DFT results

N8O16Sb7AsF48 (Immm); HSE06; computed band gap: 5.61 eV
PtSi29N40 (P1); r2SCAN0; computed band gap: 2.81 eV
ZnCd24Mg7Te32 (Fmm2); HSEsol; computed band gap: 1.82 eV
BiPtHo (F-43m); r2SCAN (remark: 4f levels left out); computed band gap: 0.00 eV
RbNa2P (Pmmn); an optimally tuned hybrid with spin-orbit coupling; computed band gap: 1.21 eV
ZrCa3Si2O9 (P2_1/c); HSE06; computed band gap: 6.33 eV
CdSb4Se7 (C2/m); HSE06; computed band gap: 0.68 eV
aluminum sulfide (Al2S3) (P-3m1); r2SCAN+rVV10; computed band gap: 1.49 eV; vs measured: Al2S3 (wurtzite): band gap 4.1 eV (298 K)
AlGa2N3 (Imm2); r2SCAN; computed band gap: 2.96 eV; vs measured: AlGa2N3 (alloy, P63mc): band gap 4.09 eV (film, photoluminescence peak)
AlInZnSe4 (I-4); HSE06; computed band gap: 2.47 eV
zircon thorium germanate; HSE06; computed band gap: 5.77 eV
LiBa4Sb3O12 (Im-3m); HSE06; computed band gap: 3.51 eV